With GGA-PBEsol, we obtain for ZrMoGe [Pnma] an average volume per atom of 17.1 Å³/atom.

As measured, TiO2 (Pbcn) has an optical gap of 3.18 eV (nanostructure, roughly, taken as an indirect gap, at an unstated temperature, by EELS and diffuse reflectance, on a nanocrystalline powder). With optB88-vdW, we obtain for columbite TiO₂ a computed largest energy gap near the Fermi level of 2.609 eV and a computed electronic gap between occupied and empty levels of 2.609 eV.